According to r²SCAN, CoFe<sub>4</sub>Ni<sub>15</sub> [P4/mmm] has a mean atomic volume of 10.8 Å3/atom.

At the PBEsol level, GeMn<sub>3</sub> [P6<sub>3</sub>/mmc] (uniaxially strained by +2.4% along [1-100]) shows a mean atomic volume of 11.6 Å3/atom.

According to optPBE-vdW, AgAl<sub>3</sub>Ba<sub>2</sub>Cd<sub>4</sub> [P-4m2] has a mean atomic volume of 26.9 Å3/atom.

According to r2SCAN+rVV10, Nb<sub>8</sub>Re [I4/mmm] (at p = 4 GPa) has a mean atomic volume of 17.1 Å3/atom.

According to SevenNet-0 (machine-learned potential), NdCN2F [Cmcm] has a mean atomic volume of 13.0 Å3/atom.

According to r2SCAN+rVV10, Se<sub>10</sub>V<sub>4</sub>Zr [P-3m1] has a mean atomic volume of 21.3 Å3/atom.

According to PBEsol, CrAg2 [I4/mmm] has a mean atomic volume of 16.3 Å3/atom.

According to r²SCAN, CeLi2Au3 [P4/mmm] has a mean atomic volume of 17.7 Å3/atom.

At the r²SCAN level, HfN<sub>6</sub>Y<sub>5</sub> [C2/m] (at p = 5 GPa) shows a mean atomic volume of 13.6 Å3/atom.

At the PET-OMAD-S (machine-learned potential) level, ZnPb4S4Se [R3m] shows a mean atomic volume of 24.0 Å3/atom.

According to rev-vdW-DF2, Ga<sub>2</sub>InN<sub>2</sub>Sb [P3m1] has a mean atomic volume of 18.6 Å3/atom.

According to PBEsol, Fe<sub>5</sub>Ge<sub>2</sub> [Ibam] (+2% (001) biaxial strain) has a mean atomic volume of 12.1 Å3/atom.

At the LDA level, IrTi<sub>5</sub>W<sub>4</sub> [P4/mmm] shows a mean atomic volume of 15.0 Å3/atom.

According to r²SCAN, H<sub>2</sub>SSr<sub>2</sub> [P-3m1] has a mean atomic volume of 21.2 Å3/atom.

According to r2SCAN+D3(BJ), C<sub>5</sub>H<sub>11</sub>NO<sub>2</sub> [P2<sub>1</sub>/c] (at p = 2 GPa) has a mean atomic volume of 7.3 Å3/atom. When C5H11NO2 (P21/c) at ambient pressure is measured, the volume is 8.79 Å³/atom (100 K, diffraction).

According to MACE-MPA-0 (machine-learned potential), GaMn<sub>2</sub>NNi [P4/mmm] has a mean atomic volume of 11.3 Å3/atom.

At the PBEsol level, LaMnNP [P4/nmm] shows a mean atomic volume of 14.5 Å3/atom.

According to EAM (force field), Al<sub>10</sub>Cu<sub>2</sub>MoW<sub>3</sub> [P4/mmm] has a mean atomic volume of 16.1 Å3/atom.

At the PBEsol level, FeMnPt3Ni [P4mm] (at 6 GPa) (remark: not the ground state) shows a mean atomic volume of 12.9 Å3/atom.

At the r²SCAN level, Mg<sub>2</sub>Pt<sub>9</sub>Ru [P4/mmm] shows a mean atomic volume of 15.1 Å3/atom.

At the PBEsol level, CGeSi<sub>8</sub> [R3m] (uniaxially strained by -3% along [11-20]) shows a mean atomic volume of 18.0 Å3/atom.

According to PET-MAD-S 1.6 (machine-learned potential), Al<sub>5</sub>Cu<sub>6</sub>Ta [Cmmm] has a mean atomic volume of 13.4 Å3/atom.

At the r²SCAN level, Ir<sub>6</sub>TiV [P-6m2] (at p = 20 GPa) shows a mean atomic volume of 13.3 Å3/atom.

According to PET-MAD-S 1.6 (machine-learned potential), PbCdS2 [P3m1] (at 1 GPa) has a mean atomic volume of 29.2 Å3/atom.

According to PBEsol, tetragonal Ge<sub>2</sub>Mo (uniaxially strained by +3% along [100]) has a mean atomic volume of 15.1 Å3/atom. Experiment gives unstrained Ge2Mo (Pnma) a volume of 15.65 Å³/atom (diffraction).

According to GFN1-xTB (tight binding), brookite (O<sub>2</sub>Ti) has a mean atomic volume of 9.6 Å3/atom. Experimentally, it has a volume of 10.72 Å³/atom (diffraction).

At the r2SCAN+D3(BJ) level, C<sub>2</sub>H<sub>3</sub>AgClN [P2<sub>1</sub>/m] shows a mean atomic volume of 13.0 Å3/atom.

According to PET-OMat-S (machine-learned potential), Fe<sub>2</sub>Pt<sub>2</sub>V [C2/m] (uniaxially strained by -1% along [010]) has a mean atomic volume of 13.6 Å3/atom.

At the rev-vdW-DF2 level, Se<sub>3</sub>Ti [Cmcm] (at p = 1 GPa) shows a mean atomic volume of 20.9 Å3/atom.

According to PET-OMAD-S (machine-learned potential), Rh3Pd5 [I-4m2] has a mean atomic volume of 14.1 Å3/atom.

According to r²SCAN, B19 TiAu [Pmma] (+0.75% uniaxial strain along [010]) has a mean atomic volume of 17.0 Å3/atom. Experiment gives unstrained TiAu (Pm-3m) a volume of 17.23 Å³/atom (diffraction).

At the PBEsol level, AlCo<sub>4</sub>GaNb<sub>2</sub> [P4/mmm] (P4/mmm chemical order, 100% hetero-pairs) shows a mean atomic volume of 12.7 Å3/atom.